DFT results

| compound | space group | system | functional | remark | result | experimental value |
|---|---|---|---|---|---|---|
| magnesia | P3m1 | - | PET-MAD-S 1.6 (machine-learned potential) | - | mean atomic volume 11.9 A^3/atom | MgO (Fm-3m): volume = 9.35 Å³/atom (300 K, diffraction) |
| ordered In0.25Ga0.75P | Amm2 | lattice fixed to that of InGa3As4 | optB88-vdW | - | theoretical electronic band gap 0.26 eV | - |
| strontium phosphide | P-3m1 | - | DFT-r2SCAN | doubtful: it relaxed to a cell whose proportions differ from the given one's by over 8% | formation energy from the elements -1.25 eV per atom | Sr3P2 (phase not stated): formation enthalpy = -152 kcal/mol (298 K) |
| Mg2AuAg | P4/mmm | - | DFT-PBEsol | - | mean atomic volume 17.4 A^3/atom | - |
| MgGeAs2 | I-42d | - | DFT-PBEsol | - | theoretical electronic band gap 0.68 eV | - |
| HfNbSi2C4 | P3m1 | biaxial ε∥ = -2.25%, (0001) plane | DFT-r2SCAN | without LO-TO splitting | ω_max(Γ) 830 1/cm | - |
| La2Pd2PNO2 | P4mm | - | SevenNet-0 (machine-learned potential) | doubtful: it relaxed to a cell whose proportions differ from the given one's by over 8% | formation energy from the elements -1.58 eV per atom | - |
| fluorite-type SrCl2 | Fm-3m | -2.4% uniaxial strain along [110], other dimensions held | rVV10 | - | E_strain 3.023 meV per atom; longitudinal stress in uniaxial tension (+) or compression (−) -1.446 GPa | - |
| Ca2IrPtZn | Cm | - | DFT-HSE06 | - | average DOS within approximately ±0.4 eV of the Fermi level 0.255 states/eV per atom | - |
| Zn2Ge2Bi3As | C2 | - | DFT-r2SCAN | - | lowest zone-center optical phonon frequency (negative if imaginary) 38.78 1/cm | - |
| ZrAgAl | P-6m2 | - | DFT-r2SCAN | - | average DOS within approximately ±0.2 eV of the Fermi level 0.580 states/eV per atom; mean Fermi speed 4.068 10⁵ m/s | - |
| platinum ditelluride | P-3m1 | biaxial ε∥ = -2.4%, (0001) plane | DFT-HSE06 | - | lowest zone-center optical phonon frequency (negative if imaginary) 133.1 1/cm | - |
| Rb2CaBr2I2 | I4/mmm | - | r2SCAN+D3(BJ) | doubtful | hole effective mass (harmonic mean over directions) 1.684 m_0 | - |
| ZrNi4Au | F-43m | - | HISS | - | theoretical electronic band gap 0.00 eV | - |
| LaHBrI | R3m | at a pressure of 2 GPa | HSE06+D3 | - | theoretical direct band gap 4.365 eV | - |
| In2AlPSb2 | Cm | - | DFT-PBEsol | - | mean atomic volume 29.3 A^3/atom | - |
| RuCu2Al3 | P4/mmm | - | PET-OMat-S (machine-learned potential) | - | bulk modulus K 139 GPa | - |
| Au3Pd | Fmmm | - | DFT-PBEsol | - | average DOS within approximately ±0.4 eV of the Fermi level 0.338 states/eV per atom; frequency of the highest optical mode at Γ in the computed cell 177.6 1/cm | - |
| indium tantalate | F-43m | - | DFT-PBEsol | - | mean atomic volume 29.4 A^3/atom | InTaO4 (P2/c): volume = 11.98 Å³/atom (diffraction) |
| YMn2Si2 | Fmmm | - | DFT-HSE06 | doubtful | mean atomic volume 17.9 A^3/atom | - |
| ZrTiAgCu | P4mm | - | DFT-HSE06 | - | mean atomic volume 17.2 A^3/atom | - |
| Ti2WC2Si | P-6m2 | - | DFT-r2SCAN | - | mean atomic volume 11.9 A^3/atom | - |
| VInF3 | Pm-3m | - | PBEsol+DMFT | - | largest long-lived d-shell local moment in the paramagnetic state 2.953 μB; maximum instantaneous local moment of a d shell 2.991 μB | - |
| β1-Cu3Al | Fm-3m | +2% uniaxial strain along [001] | DFT-PBEsol | doubtful: the k-mesh, or the interpolation on it, may be too coarse | E_strain 1.059 meV per atom; longitudinal stress in uniaxial tension (+) or compression (−) 0.554 GPa | - |
| Cu3Te2 | P4mm | - | SCAN | - | formation energy from the elements -0.06 eV per atom | - |
| InGa3As4 | Pmm2 | +0.5% biaxial strain in the (010) plane | DFT-r2SCAN | - | E_strain 0.546 meV per atom; ⟨σ∥⟩ (tension positive) 0.721 GPa | - |
| CaTlAlS4 | Cmcm | - | DFT (LDA) | doubtful | hole effective mass (harmonic mean over directions) 1.407 m_0 | - |
| BeAg2GeTe3Se | P1 | - | DFT (LDA) | - | theoretical direct band gap 0.371 eV | - |
| Ba2LaBiO6 | C2/m | - | DFT-HSE06 | - | theoretical electronic band gap 3.66 eV | optical gap = 1.77 eV (monoclinic double perovskite, powder, diffuse reflectance) |
| Cu3Au-type Pt3Sn | - | biaxial ε∥ = +0.5%, (111) plane | SCAN | - | average DOS within approximately ±0.2 eV of the Fermi level 0.295 states/eV per atom; mean Fermi speed 3.424 10⁵ m/s; E_strain 0.698 meV per atom; ⟨σ∥⟩ (tension positive) 1.443 GPa | - |
| TiCuRhGa | I-4m2 | lattice fixed to that of TiIrRhGa | SOGGA | - | average DOS within approximately ±0.2 eV of the Fermi level 0.981 states/eV per atom; mean Fermi speed 1.701 10⁵ m/s | - |
| SrIrGe3 | I4mm | - | N12 | - | formation energy from the elements -0.53 eV per atom | - |